DFT results

Compound; Space group; Case; Method; Remark; V/N [Å³/atom]; experimental value
ordered Hf0.75Zr0.25P; P3m1; -; DFT-PBEsol; -; 18; -
Pd3Si4; C2/m; -; SevenNet-0 (machine-learned potential); -; 16; -
CeZnIn; P63/mmc; -; DFT-r2SCAN; doubtful: it relaxed to a cell whose proportions differ from the given one's by over 8%; 24; -
ordered Si0.4Ge0.6; R3m; pressurized to 4.5 GPa; PET-OMAD-S (machine-learned potential); -; 20; -
Rb2ZrClBr5; I4mm; -; DFT-HSE06; -; 35; -
Ca2TiSnPN3; Pm; -; DFT-PBEsol; -; 15; -
RuAl2; I4/mmm; (100) biaxial strain, ε = +1.5%; AM05; -; 14; -
CS2; Cmce; at 1 GPa; rev-vdW-DF2; -; 23; -
AgTlS2; R-3m; -; DFT-r2SCAN; -; 21; -
W3MoS8; Imm2; -3% biaxial strain in the (010) plane; rev-vdW-DF2; -; 17; -
TiCu2Al; P63/mmc; (0001) biaxial strain, ε = -1.5%; EAM (force field); -; 15; unstrained TiCu2Al (Fm-3m): volume = 13.66 Å³/atom (diffraction)
RbGeO; I4/mmm; pressurized to 3 GPa; DFT-r2SCAN; -; 24; -